Calculated properties

pyrochlore Mn<sub>2</sub>O<sub>7</sub>Sc<sub>2</sub> by r2SCAN+U -> phonon cutoff frequency 817 cm⁻¹, average phonon frequency 401 cm⁻¹, Debye temperature Θ<sub>D</sub> based on the mean phonon frequency ⟨ω⟩ 769 K, largest frequency gap in the phonon band structure 24 cm⁻¹, phonon zero-point energy E<sub>ZP</sub> 74.6 meV per atom, specific heat at constant volume at 298 K 0.638 kJ/(kg K)
CrGeWO6 (P42nm) by r2SCAN+U -> phonon cutoff frequency 843 cm⁻¹, average phonon frequency 425 cm⁻¹, Debye temperature Θ<sub>D</sub> based on the mean phonon frequency ⟨ω⟩ 815 K, largest frequency gap in the phonon band structure 16 cm⁻¹, phonon zero-point energy E<sub>ZP</sub> 79.0 meV per atom, specific heat at constant volume at 298 K 0.390 kJ/(kg K)
Sr2P2S6 (P21/c) by r²SCAN -> phonon cutoff frequency 625 cm⁻¹, maximum ω<sub>LO</sub>(Γ) 625 cm⁻¹, average phonon frequency 246 cm⁻¹, Debye temperature Θ<sub>D</sub> based on the mean phonon frequency ⟨ω⟩ 472 K, largest frequency gap in the phonon band structure 104 cm⁻¹, phonon zero-point energy E<sub>ZP</sub> 45.8 meV per atom
BaGeO<sub>4</sub>Pb (#19) by r²SCAN -> phonon cutoff frequency 790 cm⁻¹, maximum ω<sub>LO</sub>(Γ) 790 cm⁻¹, average phonon frequency 294 cm⁻¹, Debye temperature Θ<sub>D</sub> based on the mean phonon frequency ⟨ω⟩ 564 K, largest frequency gap in the phonon band structure 197 cm⁻¹, phonon zero-point energy E<sub>ZP</sub> 54.7 meV per atom
ceria (CeO<sub>2</sub>) (#225) by r²SCAN -> phonon cutoff frequency 582 cm⁻¹, maximum ω<sub>LO</sub>(Γ) 542 cm⁻¹, average phonon frequency 297 cm⁻¹, Debye temperature Θ<sub>D</sub> based on the mean phonon frequency ⟨ω⟩ 570 K, largest frequency gap in the phonon band structure 44 cm⁻¹, phonon zero-point energy E<sub>ZP</sub> 55.3 meV per atom; vs lab value: zone-centre LO phonon 597 cm⁻¹ (fluorite), Debye temperature 455 K (polycrystal, calorimetric, T^3 term of the heat capacity below 10 K)
MgP2 (Cmce) by r²SCAN -> phonon cutoff frequency 464 cm⁻¹, maximum ω<sub>LO</sub>(Γ) 464 cm⁻¹, average phonon frequency 255 cm⁻¹, Debye temperature Θ<sub>D</sub> based on the mean phonon frequency ⟨ω⟩ 488 K, largest frequency gap in the phonon band structure 80 cm⁻¹, phonon zero-point energy E<sub>ZP</sub> 47.3 meV per atom
Rb4CdBr6 (R-3c) by r2SCAN+rVV10 -> phonon cutoff frequency 151 cm⁻¹, maximum ω<sub>LO</sub>(Γ) 151 cm⁻¹, average phonon frequency 82 cm⁻¹, Debye temperature Θ<sub>D</sub> based on the mean phonon frequency ⟨ω⟩ 157 K, largest frequency gap in the phonon band structure 0 cm⁻¹, phonon zero-point energy E<sub>ZP</sub> 15.2 meV per atom
BaCuO<sub>2</sub> (barium copper oxide) (#63) by r²SCAN -> phonon cutoff frequency 633 cm⁻¹, maximum ω<sub>LO</sub>(Γ) 626 cm⁻¹, average phonon frequency 255 cm⁻¹, Debye temperature Θ<sub>D</sub> based on the mean phonon frequency ⟨ω⟩ 489 K, largest frequency gap in the phonon band structure 7 cm⁻¹, phonon zero-point energy E<sub>ZP</sub> 47.4 meV per atom